Compound; Symmetry; Case; Method; Remark; Result; experimental value
Ni-Fe compound Ni₃Fe; P4/mmm; (110) slab, 3.5 Å thick film; PET-OMat-S (machine-learned potential); -; γ_surf 2.4 J/m2; -
RbAu₂PSe₄ (010); I222; 16.0 Å thick film; GAM; doubtful: it includes the strain energy of another functional's geometry; γ_surf 0.1 J/m2; -
BaSi₄O₉; P6̄c2; -; HSE06; -; "calculated maximum bandgap in the neighbourhood of the Fermi energy 6.211 eV; calculated electronic gap between occupied and empty levels 6.211 eV"; -
Pb₃Zn₂S₂Te₃ (010); Cm; 4.1 Å thick film; PBEsol; -; ionization potential 5.2 eV; -
ScPd4ZnGa2; Immm; -; MACE-MPA-0 (machine-learned potential); doubtful: it relaxed to a cell whose proportions differ from the given one's by over 8%; ΔHf -0.7 eV atom⁻¹; -
lanthanum indium nitride (La₆In₂N); Fm3̄m; -; r²SCAN+SOC; -; density of states within about 0.4 eV of the Fermi energy 0.927 states/eV per atom; -
PbBi2S4; R-3m; neutral Bi interstitial, 28-atom cell, from the pure elements; PET-OMat-S (machine-learned potential); doubtful: it includes the strain energy of another functional's geometry; ΔEf 2.5 eV; -
tungsten molybdenum vanadium sulfide (WMo₂VS₈); P6̄m2; neutral O in an interstitial position (Oᵢ), 36-site supercell; PBEsol; -; "density of states within about 0.4 eV of the Fermi energy 0.232 states/eV per atom; M_tot per cell 0.000 μ_B; largest on-site spin moment 0.000 μ_B"; -
gallium aluminum phosphide (Ga₂Al₃P₅); Cm; -; WC; -; calculated bandgap energy 1.5 eV; -
La-Sc-Sn compound La₉ScSn₂; P4/mmm; Al substituting for Sn (AlSn), site fraction 1/4; r²SCAN; -; "lattice parameter a 5.052 angstrom; lattice parameter c 15.32 angstrom; average of the 12 shortest interatomic distances from the doping site 3.550 angstrom; lattice volume change on a per-atom basis -0.575 %"; -
KPtO₆I; P312; -; MS-PBEl; -; calculated bandgap energy 2.6 eV; -
SrTiO3; Imma; Ta substituting for Ti, 1 in 6; PBEsol; -; "calculated maximum bandgap in the neighbourhood of the Fermi energy 2.241 eV; calculated electronic gap between occupied and empty levels 0.000 eV"; undoped SrTiO3 (perovskite, Pm-3m): band gap 3.3 eV